Computed values

Zr2PdAu3Al2 [P3m1]; GGA-PBEsol; bulk modulus: 155 GPa
TaNbAs2P2 [P-1]; GGA-PBEsol; bulk modulus: 154 GPa
Al2BP2As [I-4m2]; PET-OMat-S (machine-learned potential); bulk modulus: 93 GPa
Cu3GeN [Pm-3m]; PET-MAD-S 1.6 (machine-learned potential); bulk modulus: 126 GPa
HgZnSeTe [Cc]; r²SCAN; bulk modulus: 50 GPa
HfNb3C4 [Cmmm]; HSE06; bulk modulus: 310 GPa
LaZrBi [P4/nmm]; MACE-MPA-0 (machine-learned potential); bulk modulus: 66 GPa
MgPbP2 [I-42d]; LDA; bulk modulus: 57 GPa
In3Al3P5Bi [Cm]; PET-OMat-S (machine-learned potential); bulk modulus: 60 GPa
θ-Al2Cu; GGA-PBEsol; bulk modulus: 108 GPa; vs experiment: bulk modulus 117 GPa (powder, equation of state fit)
B1 cesium fluoride; PET-OMAD-S (machine-learned potential); bulk modulus: 26 GPa; vs experiment: bulk modulus 25 GPa (295 K, average of room-temperature measurements in Landolt-Börnstein)
calcium silicon nitride (CaSiN2) [I-42d]; GGA-PBEsol; bulk modulus: 143 GPa